Simulation summary

HSE06 gives LiIO3 [P63] (at 5 GPa) a theoretical energy band gap of 4.71 eV. Experiment gives LiIO3 (P63) at ambient pressure a band gap of 4.37 eV (room-temperature experimental gap). r2SCAN predicts that I₄MnRb₂ [I4/mmm, No. 139] ((001) biaxial strain, ε = -1.5%) has a theoretical energy band gap of 2.81 eV. r2SCAN+D3(BJ) predicts that AgAl₄In₂Li₅Se₁₂ [I4̄, No. 82] has a volume of 24.0 Å3/atom. PBEsol gives K2SrMgBi2 [P-4m2] (remark: doubtful) a harmonic mean of the directional hole effective masses of 1.604 m_e. r2SCAN+SOC gives BiInO₄ [P2/c, No. 13] ((001) biaxial strain, ε = -1.5%) a theoretical direct gap E_g,dir of 0.343 eV. evGW0+BSE predicts that BC₄CuN₄ [P4̄3m, No. 215] has an exciton binding energy (lowest direct state) of 1.580 eV, an energy of the lowest optically active exciton of 4.387 eV and a refractive index at λ = 589 nm from the Bethe–Salpeter equation of 1.811. r2SCAN gives PdV [P2/m, No. 10] (remark: doubtful: the result may have an error that comes from the set-up or the analysis) an average first-shell bond length around the Pd site of 2.754 Å. PBEsol predicts that IrMo₇ [Pm3̄, No. 200] has a volume of 15.3 Å3/atom.